Computed values

Calculations on Ta3Te4 in P63/m with r2SCAN+rVV10 yield a volume of 25.7 Å3/atom. Calculations on NaGaSe2 in Pna21 with DFT-r2SCAN yield a density of 3.90 g/cm^3, an energy above the convex hull of competing phases of 13 meV/atom and an atomisation energy per atom of 3.25 eV atom⁻¹. With optB86b-vdW, we obtain for Gd2C (digadolinium carbide) in R-3m a maximum local magnetic moment of 6.99 μB, a saturation magnetic polarisation Js of 2.56 T, an abs(P(EF)) of 5 % and a FM stabilisation energy against the most favourable competing order of 27 meV per magnetic atom. As measured, it has a saturation moment per atom of 5.2 μB (anti-CdCl2-type layered rhombohedral, single crystal, 2 K, vibrating sample magnetometry). With r2SCAN+rVV10, we obtain for the (11-23) surface of Pb3Se4 in R-3m a γ_surf of 0.29 J/m². Calculations on SrSiTeO6 in P312 with DFT-HSE06 yield a net spin moment of 0.00 μB/atom. Calculations on Fe2SiO4 in Pnma with r2SCAN+rVV10 yield a formation energy from the elements of -2.04 eV atom⁻¹. When it is measured, the formation enthalpy is -2.1912 eV/atom (fayalite, 298 K). With r2SCAN+rVV10, we obtain for the (130) facet of K2PdAs2 in Cmcm (remark: may be polar) a γ_surf of 0.53 J/m². Calculations on Ca in dilute solid solution in MoSi in P4/nmm with DFT-r2SCAN yield a solution enthalpy ΔH_sol of calcium of 3.24 eV, a Ca dissolution enthalpy under solute-saturated conditions of 3.90 eV and a Ca-induced volume change per dopant atom of 11.7 Å³. Calculations on KTi4N5 in R-3m with DFT-r2SCAN yield a K0 of 199 GPa. With DFT-r2SCAN, we obtain for La23CoAl72 in P-6m2 (remark: the magnetic order is undecided) a net spin moment of 0.03 μB/atom. Calculations on the (121) surface of Ti2Mo3Si3 in I4/m with DFT-r2SCAN yield a WF of 4.46 eV. With HSEsol, we obtain for Mg8Sn8Sb15As in C2 a density of 4.75 g/cm^3 and an energy above the convex hull of competing phases of 33 meV/atom.